First-principles data

When orthorhombic CsPbBr3 [Pnma] (-0.5% biaxial strain in the (010) plane) is calculated with r2SCAN+rVV10, the directional harmonic mean hole mass ⟨1/mh*⟩⁻¹ is 1.515 m0. As measured, unstrained CsPbBr3 (Pnma) has a hole mass of 0.26 m_e (angle-resolved photoelectron spectroscopy).
When YCuSTe [#14] (shear strain of +1.5% between the [010] and [100] directions) is calculated with r2SCAN, the directional harmonic mean hole mass ⟨1/mh*⟩⁻¹ is 0.457 m0, the energy relative to the unstrained structure is 0.562 meV per atom and the shear stress is 0.553 GPa.
We ran r2SCAN on C8H6N2S6 [#14] and found that its directional harmonic mean hole mass ⟨1/mh*⟩⁻¹ is 1.197 m0.
We ran PBEsol on Y3Ta2N5O2 [#139] and found that its directional harmonic mean hole mass ⟨1/mh*⟩⁻¹ is 0.161 m0.
We ran r2SCAN on SrMg3PbN4 [#8] (remark: doubtful) and found that its directional harmonic mean hole mass ⟨1/mh*⟩⁻¹ is 1.167 m0.
We ran PBEsol on Cd3MgS3Te [#156] (4 GPa) (remark: doubtful: the gap is so narrow that the bands may be inverted) and found that its directional harmonic mean hole mass ⟨1/mh*⟩⁻¹ is 0.241 m0.
We ran HSE06 on Cs3K2AgSb2 [#166] (-3.6% biaxial strain parallel to (10-10)) (remark: doubtful) and found that its directional harmonic mean hole mass ⟨1/mh*⟩⁻¹ is 1.105 m0.
We ran PBEsol on Cd3BeS2Te2 [#6] (-1.5% biaxial strain parallel to (001)) and found that its directional harmonic mean hole mass ⟨1/mh*⟩⁻¹ is 0.222 m0, its energy relative to the unstrained structure is 3.794 meV per atom and its mean biaxial stress (tension positive) is -1.423 GPa.
We ran HLE16 on BeZn3S2Se2 [#160] and found that its directional harmonic mean hole mass ⟨1/mh*⟩⁻¹ is 0.573 m0.
When Ba3CdO4 [#65] (using the Ba3SrO4 cell parameters) is calculated with HSE06 (remark: doubtful), the directional harmonic mean hole mass ⟨1/mh*⟩⁻¹ is 0.948 m0.
We ran LDA on C4H8N10O8 [P-1] (remark: doubtful) and found that its directional harmonic mean hole mass ⟨1/mh*⟩⁻¹ is 5.011 m0.
We ran LDA+SOC on krypton [#225] (8 GPa) and found that its directional harmonic mean hole mass ⟨1/mh*⟩⁻¹ is 0.881 m0.
We ran r2SCAN+rVV10 on C16Co3CrNO14 [#11] (4 GPa) and found that its directional harmonic mean hole mass ⟨1/mh*⟩⁻¹ is 5.072 m0.
We ran r2SCAN on InGaAl3P5 [#160] (+3.6% biaxial strain in (0001), no Poisson relaxation) and found that its directional harmonic mean hole mass ⟨1/mh*⟩⁻¹ is 0.328 m0, its energy relative to the unstrained structure is 33.24 meV per atom and its mean biaxial stress (tension positive) is 6.417 GPa.
When MgCdS2 [#156] is calculated with PBEsol+D3(BJ), the directional harmonic mean hole mass ⟨1/mh*⟩⁻¹ is 0.493 m0.
When MgCd2Te3 [#9] ([010] axis strained uniaxially by +0.5%) is calculated with LDA, the directional harmonic mean hole mass ⟨1/mh*⟩⁻¹ is 0.234 m0.
We ran rMS-RPBEl on SiSn [#216] (-0.75% biaxial strain parallel to (111)) and found that its directional harmonic mean hole mass ⟨1/mh*⟩⁻¹ is 0.117 m0, its energy relative to the unstrained structure is 1.570 meV per atom and its mean biaxial stress (tension positive) is -1.142 GPa.
We ran PBEsol on AlGaNb2O8 [#8] ([001] axis strained uniaxially by -0.5%) (remark: doubtful) and found that its directional harmonic mean hole mass ⟨1/mh*⟩⁻¹ is 2.709 m0.
We ran LDA on Ga2STe2 [#12] and found that its directional harmonic mean hole mass ⟨1/mh*⟩⁻¹ is 0.389 m0.
We ran r2SCAN on HfZrMo4O16 [C2] (remark: doubtful) and found that its directional harmonic mean hole mass ⟨1/mh*⟩⁻¹ is 2.100 m0.
When CsRbTeSe [#156] is calculated with sX-LDA (remark: doubtful), the directional harmonic mean hole mass ⟨1/mh*⟩⁻¹ is 1.483 m0.
We ran rVV10 on C6H12N2S4 [#2] (remark: doubtful) and found that its directional harmonic mean hole mass ⟨1/mh*⟩⁻¹ is 1.895 m0.
When GaAlSe2 [P-6m2] (-1% biaxial strain in the (0001) plane) is calculated with PBEsol+D3(BJ), the directional harmonic mean hole mass ⟨1/mh*⟩⁻¹ is 0.295 m0, the energy relative to the unstrained structure is 1.932 meV per atom and the mean biaxial stress (tension positive) is -1.245 GPa.
When Cd2Sn2S3Te [Cm] (on the lattice of Pb2Sn2S3Te) is calculated with PBEsol, the directional harmonic mean hole mass ⟨1/mh*⟩⁻¹ is 0.301 m0 and the median of the energy distribution of optical transitions is 2.504 eV.
We ran GAM on Ba2LaSbO6 [#225] (remark: doubtful) and found that its directional harmonic mean hole mass ⟨1/mh*⟩⁻¹ is 1.753 m0.
When C12H10Cl2HgN2O4 [#2] is calculated with r2SCAN+D3(BJ)-ATM (remark: doubtful), the directional harmonic mean hole mass ⟨1/mh*⟩⁻¹ is 1.968 m0.
We ran PBEsol on Al4GaP5 [I-4] and found that its directional harmonic mean hole mass ⟨1/mh*⟩⁻¹ is 0.318 m0, its VRH shear modulus G is 47.02 GPa, its Young's modulus (Voigt–Reuss–Hill average) is 119.4 GPa, its c11 is 139.5 GPa and its c12 is 54.78 GPa.
We ran GLLB-SC on Ga2SeTe2 [Imm2] (+2.25% uniaxial strain along [100]) and found that its directional harmonic mean hole mass ⟨1/mh*⟩⁻¹ is 0.359 m0.
When Be2Ge2P3Bi [#5] is calculated with r2SCAN, the directional harmonic mean hole mass ⟨1/mh*⟩⁻¹ is 0.196 m0, the VRH shear modulus G is 57.29 GPa, the Young's modulus (Voigt–Reuss–Hill average) is 137.8 GPa, the isotropic Poisson ratio (VRH) is 0.203 and the speed of sound (longitudinal, polycrystalline) is 5.598 km s⁻¹.
When beta-tin monoselenide is calculated with mBJ, the directional harmonic mean hole mass ⟨1/mh*⟩⁻¹ is 0.120 m0. When SnSe (orthorhombic, Pnma) is measured, the hole mass is 0.15 m_e (density-of-states).
When GaAlAs2 [#156] is calculated with PBEsol, the directional harmonic mean hole mass ⟨1/mh*⟩⁻¹ is 0.167 m0.
When Ga7AlN8 [#8] (2 GPa) is calculated with mBJ, the directional harmonic mean hole mass ⟨1/mh*⟩⁻¹ is 0.602 m0.